First-principles data

According to HSE06, brookite TiO₂ [Pbca] (+6.75% shear strain between [100] and [001]) has a theoretical Eg^dir of 3.949 eV, an E(ε) − E(0) of 16.87 meV per atom and a shearing stress of 7.505 GPa. As measured, unstrained TiO2 (brookite, Pbca) has a band gap of 3.1 eV.
According to evGW@r²SCAN, InGa2AlAs4 [I-4] has a theoretical Eg^dir of 1.679 eV.
At the HSE06 level, HIrS₂ [P3m1] shows a theoretical Eg^dir of 2.853 eV.
According to LDA, Cs₂PbCl₂At₂ [I4/mmm] (-2% uniaxial strain along [110]) has a theoretical Eg^dir of 1.777 eV.
At the evGW@r²SCAN level, Sc₂Se₂Te [Immm] shows a theoretical Eg^dir of 3.026 eV.
At the DD-RSH-CAM level, GaAl₅N₆ [P3m1] (-1% uniaxial strain along [0001]) shows a theoretical Eg^dir of 5.391 eV.
At the DD-r²SCANH level, BaSr₃Mg₂As₄ [Cm] (+1.5% uniaxial strain along [001]) shows a theoretical Eg^dir of 2.000 eV.
According to HSE06, Bi₂S₃ [P4̄2₁c] has a theoretical Eg^dir of 2.000 eV. Measurements on Bi2S3 (Pnma) find a smallest direct gap of 1.7 eV (electrodeposited film).
According to GLLB-SC, chalcopyrite MgSiAs₂ [I4̄2d] (-3% biaxial strain in the (110) plane) has a theoretical Eg^dir of 1.885 eV. Experiment gives unstrained MgSiAs2 (I-42d) a band gap of 1.83 eV.
At the TASK level, Ba3InN3 [P63/m] (on the lattice of Ba3GaN3) shows a theoretical Eg^dir of 1.740 eV.
According to HSE06, stannite Cu₂HgSnSe₄ [I4̄2m] has a theoretical Eg^dir of 0.322 eV. As measured, Cu2HgSnSe4 (I-42m) has a band gap of 0.17 eV (stannite, 300 K, direct).
According to HSE06, InAl₆Sb₇ [R3m] has a theoretical Eg^dir of 1.510 eV.
At the HISS level, rhombohedral LaAlO₃ (+1.6% uniaxial strain along [0001], other dimensions held) shows a theoretical Eg^dir of 6.137 eV. Experiment gives unstrained LaAlO3 (R-3c) a band gap of 5.6 eV (single crystal, optical measurement).
According to ωB97X, Ni₂GeO₆ [C2/m] (on the lattice of Pd2GeO6) has a theoretical Eg^dir of 6.839 eV.
At the HSE06 level, BeCd₃Se₄ [I4̄2m] (on the lattice of BeZn3Se4) shows a theoretical Eg^dir of 2.516 eV.
At the HSE06 level, CdZn₅S₄Te₂ [P3m1] shows a theoretical Eg^dir of 1.109 eV and a harmonic average of the effective mass of holes over crystal directions of 0.331 mₑ.